DFT results

Task: estimate the DFT-r2SCAN result for Ag4AlInGa2S8 [C2/m].
Answer: volume 21.1 Å³/atom

Task: estimate the DFT-r2SCAN result for Y3Sc2SiTe5 [C2/m].
Answer: calculated band gap 0.00 eV

Q: What does rev-vdW-DF2 give for a sheet of Ga2Te5 [Cmc21] (1 layer)?
A: The ionization potential is 5.08 eV.

Task: estimate the DFT-HSE06 result for a V_Nb⁰ center (next to 4 C) in AlNbCN [P3m1] (periodic cell with 36 atoms).
Answer: density of states within about 0.4 eV of the Fermi level 0.247 states/eV per atom

Task: estimate the DFT-PBEsol result for half-Heusler HoPdBi.
Answer: lattice constant a 6.650 Å, density 10.85 g/cm³, mean distance to the nearest neighbour 2.880 Å and shortest distance between two atoms 2.880 Å
In experiments on HoPdBi (F-43m), a = 6.605 Å (half-Heusler, powder X-ray diffraction).

Q: What does DFT-r2SCAN give for the (101) surface of RhPdBi4 [P4/mmm] (11.6 Å film)?
A: The calculated band gap is 0.00 eV.

Q: What does DFT (LDA) give for Pb2CdO2I2 [C2/m] (remark: doubtful)?
A: The electron effective mass is 0.42 m_e.

Task: estimate the SOGGA result for the MgPdGa (10-10) surface [P-62m] (8.5 Å thin film).
Answer: density of states within about 0.2 eV of the Fermi level 0.398 states/eV per atom

Q: What does BEEF-vdW give for the MgCd4Se5 (100) surface [I-4] (14.4 Å thin film)?
A: The electron affinity is 5.09 eV.

Q: What does PBEsol+DMFT give for a nanosheet of MnTa2F12 [P-1] (layer number N = 1)?
A: The calculated band gap is 4.46 eV.

Task: estimate the r2SCAN+D3(BJ) result for ZrPdBi [Pmma].
Answer: volume 23.8 Å³/atom

Task: estimate the DFT-HSE06 result for the Y3Sc2AlN6 (010) surface [C2/m] (9.8 Å thin film).
Answer: calculated smallest direct gap 1.879 eV

Task: estimate the TASK result for a sheet of HfS2Br2.
Answer: ionization potential 6.38 eV

Task: estimate the DFT-PBEsol result for a V_Pd⁰ center (site 1 of 4) in Pt2Pd8Sn [P-1] (relative to the pure elements, supercell of 33 atoms).
Answer: formation energy 1.30 eV

Task: estimate the DFT-r2SCAN result for a (110) slab of BaPdS2 (about 11 Å thick, with strontium in place of the outermost barium).
Answer: electron affinity 3.25 eV

Q: What does DFT-r2SCAN give for the Ni2Cu (101) surface [I4_1/amd] (10.3 Å thin film)?
A: The mean distance to the nearest neighbour is 2.417 Å, the distance between the film's outermost nuclei is 9.915 Å and the shortest distance between two atoms is 2.320 Å.

Task: estimate the PET-OMat-S (machine-learned potential) result for the InNiGe (110) surface [F-43m] (4.2 Å thin film).
Answer: surface energy 0.79 J/m2

Q: What does SG4 give for a S_Sb center (site 1 of 7) in In7GaAsSb7 [Cm] (1 of 21 replaced) (remark: doubtful: it includes the strain energy of another functional's geometry)?
A: The substitution energy is -0.44 eV.

Task: estimate the HSE06+D3(BJ) result for a nanosheet of TeAsCl [P3m1] (layer number N = 1).
Answer: calculated smallest direct gap 2.714 eV and hole mass (harmonic mean over directions) 0.815 m_e

Task: estimate the DFT-r2SCAN result for a H_i⁰ center in WPtCu [P4/nmm] (periodic cell with 54 atoms).
Answer: density of states within about 0.4 eV of the Fermi level 0.357 states/eV per atom

Task: estimate the r2SCAN+D3(BJ) result for In substituting for Rh in VRh [P4/mmm] (1 in 16).
Answer: density of states within about 0.4 eV of the Fermi level 0.914 states/eV per atom

Task: estimate the DFT-PBEsol result for AuCuF6 [P21/c].
Answer: lattice constant a 5.375 Å, lattice constant b 5.504 Å, lattice constant c 9.382 Å, density 5.466 g/cm³, mean distance to the nearest neighbour 1.951 Å and β of the conventional cell 124.9 °

Task: estimate the DFT-HSE06 result for the (100) surface of Mg2C3 [Pnnm] (13.2 Å film).
Answer: surface energy 1.44 J/m2

Task: estimate the r2SCAN+SOC result for the WPd3Cu2 (110) surface [P4/mmm] (3.9 Å thin film) (remark: doubtful: it includes the strain energy of another functional's geometry).
Answer: surface energy 2.00 J/m2